Calculated properties

Within HISS, the As_{Se} defect (site 2 of 6) in a sheet of ScBi2SbSe6 (sublattice concentration 1/24) is found to have a theoretical widest gap in the density of states around E_F of 1.126 eV, a total spin moment m_s of the cell of 1 Bohr magnetons and a max. atomic spin moment m_s of 0.234 Bohr magnetons.
Within LDA, stannite Cu2CdGeTe4 is found to have a theoretical widest gap in the density of states around E_F of 0.335 eV and a theoretical highest occupied to lowest unoccupied eigenvalue gap of 0.000 eV.
The P_{Se} defect (site 1 of 3) in triclinic Rb2Sb2SSe3 (P1) (sublattice concentration 1/12) was studied in PBEsol, where its theoretical widest gap in the density of states around E_F equals 0.981 eV and its theoretical highest occupied to lowest unoccupied eigenvalue gap equals 0.266 eV.
The v_{O}⁰ defect in orthorhombic Hg5O4Br2 (Ibam) (44-site supercell) was studied in BLYP+D3(BJ), where its theoretical widest gap in the density of states around E_F equals 0.990 eV and its theoretical highest occupied to lowest unoccupied eigenvalue gap equals 0.990 eV.
monoclinic MgZrGe2O7 (C2) was studied in HSE06, where its theoretical widest gap in the density of states around E_F equals 6.053 eV and its theoretical highest occupied to lowest unoccupied eigenvalue gap equals 6.053 eV.
When undoped AlN (adamantine, P63mc) is measured, the band gap is 6.2 eV (300 K). Within PBEsol, the v_{N}⁰ defect (site 1 of 5) in rhombohedral aluminium nitride (AlN) (R3m) (70-site supercell) is found to have a theoretical widest gap in the density of states around E_F of 2.946 eV and a theoretical highest occupied to lowest unoccupied eigenvalue gap of 0.214 eV.
SnGe2Si9 (Cm) was studied in r2SCAN, where its theoretical widest gap in the density of states around E_F equals 0.502 eV and its theoretical highest occupied to lowest unoccupied eigenvalue gap equals 0.502 eV.
Within PBE0, a neutral O vacancy (site 2 of 3) in Co3Se4O10Cl2 (C2/m) (38-atom cell) is found to have a theoretical widest gap in the density of states around E_F of 3.404 eV, a theoretical highest occupied to lowest unoccupied eigenvalue gap of 3.404 eV, a total spin moment m_s of the cell of 18 Bohr magnetons and a max. atomic spin moment m_s of 2.697 Bohr magnetons.
When Ba2BiTaO6 (R-3) is measured, the band gap is 3.2 eV (film, 40 nm, optical absorption). Within HSE06, the Cl_{O} defect in rhombohedral Ba2BiTaO6 (sublattice concentration 1/24) is found to have a theoretical widest gap in the density of states around E_F of 3.038 eV and a theoretical highest occupied to lowest unoccupied eigenvalue gap of 0.000 eV.
Within HSE06, monoclinic B6P5As (Cm) is found to have a theoretical widest gap in the density of states around E_F of 1.901 eV and a theoretical highest occupied to lowest unoccupied eigenvalue gap of 1.901 eV.
orthorhombic bismuth orthovanadate (BiVO4) (Pnna) was studied in HSE06, where its theoretical widest gap in the density of states around E_F equals 3.331 eV and its theoretical highest occupied to lowest unoccupied eigenvalue gap equals 3.331 eV.
Within PBEsol, the S_{Se} defect in triclinic HgAl2SeTe3 (P1) (sublattice concentration 1/5) is found to have a theoretical widest gap in the density of states around E_F of 1.169 eV and a theoretical highest occupied to lowest unoccupied eigenvalue gap of 1.169 eV.
Within CAM-B3LYP, the v_{Sn}⁰ defect in tetragonal Zn2SnSiN4 (I-4) (40-site supercell) is found to have a theoretical widest gap in the density of states around E_F of 4.764 eV, a theoretical highest occupied to lowest unoccupied eigenvalue gap of 4.764 eV, a total spin moment m_s of the cell of 4 Bohr magnetons and a max. atomic spin moment m_s of 0.638 Bohr magnetons.
Within HSEsol, the Zn_{Mn} defect (site 2 of 2) in triclinic Rb2Mn3O4 (P-1) (sublattice concentration 1/12) (remark: not the ground state) is found to have a theoretical widest gap in the density of states around E_F of 1.359 eV, a theoretical highest occupied to lowest unoccupied eigenvalue gap of 1.359 eV, a total spin moment m_s of the cell of 55 Bohr magnetons and a max. atomic spin moment m_s of 4.220 Bohr magnetons.
The Mn_{Li} defect in monoclinic LiBaBO3 (P21/c) (sublattice concentration 1/4) was studied in HSE06, where its theoretical widest gap in the density of states around E_F equals 1.919 eV, its theoretical highest occupied to lowest unoccupied eigenvalue gap equals 1.751 eV, its total spin moment m_s of the cell equals 4 Bohr magnetons and its max. atomic spin moment m_s equals 3.997 Bohr magnetons.
The Pt_{Zr} defect in a sheet of HfZrSnSe6 (sublattice concentration 1/4) was studied in r2SCAN, where its theoretical widest gap in the density of states around E_F equals 0.635 eV and its theoretical highest occupied to lowest unoccupied eigenvalue gap equals 0.635 eV.
Sb substituting for Se (14-fold site) in La4N2Se3 (C2/c) (1 in 12) was studied in HSE06, where its theoretical widest gap in the density of states around E_F equals 0.821 eV, its theoretical highest occupied to lowest unoccupied eigenvalue gap equals 0.736 eV, its total spin moment m_s of the cell equals 1 Bohr magnetons and its max. atomic spin moment m_s equals 0.470 Bohr magnetons.
Within r2SCAN+rVV10, the Ga_{Ir} defect in rhombohedral Ca4IrO6 (R-3c) (sublattice concentration 1/4) is found to have a theoretical widest gap in the density of states around E_F of 2.864 eV and a theoretical highest occupied to lowest unoccupied eigenvalue gap of 0.000 eV.
As measured, undoped InSe (γ, R3m) has a band gap of 1.25 eV (single crystal, 298 K, PL peak energy, exfoliated multilayer flake about 20 nm thick, photoluminescence). Within HSE06, the Au_{In} defect (site 2 of 2) in rhombohedral indium(II) selenide (doped with 7.14% gold) (remark: doubtful) is found to have a theoretical widest gap in the density of states around E_F of 0.742 eV.
The Te_{Sb}⁰ defect in monoclinic OsSbTe (P21/c) (36-site supercell) was studied in HSE06, where its theoretical widest gap in the density of states around E_F equals 1.126 eV and its theoretical highest occupied to lowest unoccupied eigenvalue gap equals 0.000 eV.
Within HSE06, orthorhombic Fr2GeP2 (Ibam) is found to have a theoretical widest gap in the density of states around E_F of 1.758 eV and a theoretical highest occupied to lowest unoccupied eigenvalue gap of 1.758 eV.
Within HSE06, rhombohedral manganese fluorotitanate (MnTiF6) (R-3) is found to have a theoretical widest gap in the density of states around E_F of 3.638 eV, a theoretical highest occupied to lowest unoccupied eigenvalue gap of 3.638 eV and a max. atomic spin moment m_s of 4.445 Bohr magnetons.
Within HSE06, the Cu_{i}⁰ defect in trigonal Mn2GeI6 (P-31m) (27-site supercell) (remark: not the ground state) is found to have a theoretical widest gap in the density of states around E_F of 1.503 eV, a theoretical highest occupied to lowest unoccupied eigenvalue gap of 0.813 eV, a total spin moment m_s of the cell of 29 Bohr magnetons and a max. atomic spin moment m_s of 4.678 Bohr magnetons.
S substituting for O in K2H6PbO6 (R-3) (1 in 24) was studied in HSE06, where its theoretical widest gap in the density of states around E_F equals 2.819 eV and its theoretical highest occupied to lowest unoccupied eigenvalue gap equals 2.819 eV.
In experiments on Mg0.5Zn0.5O (alloy), the band gap is 4.5 eV (film, metastable solid solution). monoclinic ordered Mg0.5Zn0.5O (Cm) was studied in r2SCAN, where its theoretical widest gap in the density of states around E_F equals 2.374 eV and its theoretical highest occupied to lowest unoccupied eigenvalue gap equals 2.374 eV.
The Rb_{Ba} defect in tetragonal BaGd2PdO5 (P4/mbm) (sublattice concentration 1/4) was studied in vdW-DF2, where its theoretical widest gap in the density of states around E_F equals 2.253 eV and its theoretical highest occupied to lowest unoccupied eigenvalue gap equals 0.000 eV.
Within HSE06, the Cd_{Al} defect (site 1 of 2) in monoclinic ordered In0.75Al0.25As (Pm) (sublattice concentration 1/4) (remark: doubtful) is found to have a theoretical widest gap in the density of states around E_F of 0.621 eV, a total spin moment m_s of the cell of 0.250 Bohr magnetons and a max. atomic spin moment m_s of 0.050 Bohr magnetons.
Within PBEsol, tetragonal La2Zr2O5Te2 (I4/mmm) is found to have a theoretical widest gap in the density of states around E_F of 0.611 eV and a theoretical highest occupied to lowest unoccupied eigenvalue gap of 0.611 eV.
Within HSE06, the S_{O} defect (next to 4 La) in cubic lanthanum zirconium oxide (La2Zr2O7) (Fd-3m) (sublattice concentration 1/28) is found to have a theoretical widest gap in the density of states around E_F of 5.499 eV and a theoretical highest occupied to lowest unoccupied eigenvalue gap of 5.499 eV.
monoclinic KCu2TaSe4 (Pm) was studied in r2SCAN, where its theoretical widest gap in the density of states around E_F equals 1.886 eV and its theoretical highest occupied to lowest unoccupied eigenvalue gap equals 1.886 eV.
When SnCl2 (Pnma) is measured, the band gap is 3.9 eV. Within HSE06, monoclinic tin dichloride (SnCl2) (C2/m) is found to have a theoretical widest gap in the density of states around E_F of 2.922 eV and a theoretical highest occupied to lowest unoccupied eigenvalue gap of 2.922 eV.
Within HLE16, the Al_{Nb}⁰ defect in cubic aluminum orthoniobate (AlNbO4) (F-43m) (24-site supercell) is found to have a theoretical widest gap in the density of states around E_F of 3.933 eV and a theoretical highest occupied to lowest unoccupied eigenvalue gap of 0.000 eV.